1. Pb₃C₂Ge (Imm2, orthorhombic): LDA near-Fermi-level density of states (DOS, window half-width ≈ 0.2 eV) 0.103 states/eV per atom
2. Ta₄WMoAg₂ (Amm2, orthorhombic): GGA-PBEsol near-Fermi-level density of states (DOS, window half-width ≈ 0.2 eV) 0.772 states/eV per atom, isotropic shear modulus μ (Hill approximation) 58.25 GPa, Young's modulus (Voigt–Reuss–Hill average) 159.8 GPa, Poisson's ratio from the Hill-averaged bulk and shear moduli 0.372, longitudinal acoustic velocity (polycrystalline average) 4.364 km s⁻¹, shear sound speed (polycrystalline) 1.970 km s⁻¹
3. BeZn₃SeTeS₂ (Pmm2, orthorhombic): HSE V/N 21.2 Å³/atom
4. TiSiC₂ (P-4m2, tetragonal), +2.4% axial strain in the [100] direction: WC calculated minimum vertical band gap 0.476 eV
5. Ga₆N₂P₃As (P3m1, trigonal), biaxially strained by +1% in the (0001) plane: LDA near-Fermi-level density of states (DOS, window half-width ≈ 0.4 eV) 0.064 states/eV per atom, strain energy per atom 2.217 meV/atom, average in-plane normal stress (+ tensile, − compressive) 2.054 GPa
6. InGeSbS (P3m1, trigonal): HSE06+D3(BJ) V/N 26.5 Å³/atom
7. LiAuH₂ (R-3m, rhombohedral), +1.5% axial strain in the [0001] direction: HSE calculated minimum vertical band gap 1.088 eV
8. Al₃PSb₂ (P3m1, trigonal), -0.8% axial strain in the [0001] direction: r²SCAN a-axis lattice constant 4.210 angstrom, unit cell dimension c 20.50 angstrom, calculated density 3.752 g/cm3, ⟨d_NN⟩ 2.515 angstrom, shortest Sb nearest-neighbour distance 2.614 angstrom, maximum distance from Sb to its first-shell neighbors 2.656 angstrom
9. ZnCd₃Se₄ (P-43m, cubic): MACE-MPA-0 (machine-learned potential) ω_max(Γ) of the simulation cell 204.6 cm^-1
10. Ga3B4P7 (I-4m2), -3% biaxial strain in the (100) plane, other dimensions held: MACE-MPA-0 (machine-learned potential) (remark: without LO-TO splitting) maximum zone-center phonon frequency (no LO-TO splitting) 553 cm^-1
11. Sc₂InAl₃N₆ (P-3m1, trigonal): GGA-PBEsol electron effective mass 0.45 m_0
12. Mo₂GaC MAX phase: LDA V/N 12.8 Å³/atom
13. CoAsS (Pmn21), +2.4% shear strain between [010] and [001]: r²SCAN (remark: without LO-TO splitting) maximum zone-center phonon frequency (no LO-TO splitting) 394 cm^-1
14. zinc blende GaN (F-43m, cubic), [110]–[001] shear strain: +4.5%: MGGAC calculated minimum vertical band gap 2.269 eV; vs experimental value: unstrained GaN (cubic, F-43m): band gap = 3.3 eV
15. Ba4Ag3AuSb4 (C2): GGA-PBEsol formation energy from the elements -0.79 eV atom⁻¹
16. LiMgZrAu (F-43m, cubic): GGA-PBEsol C44 81.23 GPa, Poisson's ratio from the Hill-averaged bulk and shear moduli 0.242, longitudinal acoustic velocity (polycrystalline average) 4.764 km s⁻¹, shear sound speed (polycrystalline) 2.780 km s⁻¹, Debye temperature (elastic) 353.9 K
17. NaKPdC₂ (P3m1, trigonal): GGA-PBEsol electron effective mass 0.29 m_0
18. Sr₂Mn₂OS₂F₂ (I4/mmm, tetragonal): r2SCAN+rVV10 magnetization M 0.00 μB per atom
19. YRu₂GeSi (I4mm, tetragonal), biaxially strained by +1% in the (001) plane: HSE12+SOC calculated bandgap energy 0.00 eV
20. In₄N₂PAs (Pm, monoclinic), [010]–[001] shear strain: +2.25%: r²SCAN ⟨d_NN⟩ 2.280 angstrom, shortest In nearest-neighbour distance 2.166 angstrom, maximum distance from In to its first-shell neighbors 2.574 angstrom
21. LiSr₂AgO₄ (P4/mmm, tetragonal), -3% axial strain in the [001] direction: rVV10 (remark: without LO-TO splitting) maximum zone-center phonon frequency (no LO-TO splitting) 536 cm^-1
22. Ba2AuAs (R3m): PBEsol on HSE06 bands+SOC directionally averaged electron mobility at room temperature 89.84 cm2/V·s, basal-plane component of the electron mobility tensor at room temperature 91.49 cm2/V·s, 300 K electron mobility along the crystallographic c-axis 86.54 cm2/V·s
23. CdGeP₂ chalcopyrite, +1% (001) biaxial strain, out-of-plane dimension fixed: r²SCAN strain energy per atom 2.274 meV/atom, average in-plane normal stress (+ tensile, − compressive) 1.587 GPa
24. Mn₂Fe₄Al₃Sn₃ (Imm2, orthorhombic): GGA-PBEsol near-Fermi-level density of states (DOS, window half-width ≈ 0.4 eV) 0.651 states/eV per atom, degree of spin polarisation around E_F -19.65 %, isotropic shear modulus μ (Hill approximation) 73.72 GPa, Young's modulus (Voigt–Reuss–Hill average) 185.3 GPa, ω_max(Γ) of the simulation cell 365.4 cm^-1, largest atomic spin magnetic moment 2.363 Bohr magnetons
25. In₂Ga₂PAs₃ (P3m1, trigonal): PET-OMat-S (machine-learned potential) V/N 26.0 Å³/atom
26. MgSO₄ (Cmcm, orthorhombic), under 5 GPa: HSE06+BSE binding energy of the lowest zero-momentum exciton 1.227 eV, n at 589 nm including e–h interaction 1.671; vs experimental value: MgSO4 (orthorhombic, Cmcm) at ambient pressure: refractive index = 1.56 (at 589 nm, single value)
27. Y₂TiAlC (P4/mmm, tetragonal): LDA calculated bandgap energy 0.00 eV
28. KLaPbF₆ (P3, trigonal): PBEsol+D3(BJ) (remark: doubtful) calculated bandgap energy 5.04 eV
29. Ba₂LaTaO₆ (C2/m, monoclinic): MGGAC calculated bandgap energy 4.30 eV
30. MgSc₂GeO₆ (R3, rhombohedral): GGA-PBEsol isotropic shear modulus μ (Hill approximation) 84.24 GPa, Young's modulus (Voigt–Reuss–Hill average) 216.3 GPa, C11 314.4 GPa, C12 147.4 GPa, C13 93.85 GPa
31. NaCl-type ScP: HSE V/N 18.7 Å³/atom; vs experimental value: volume = 18.74 Å³/atom (diffraction)
32. VP₂ (C2/m, monoclinic), +1.6% axial strain in the [001] direction: BEEF-vdW V/N 13.8 Å³/atom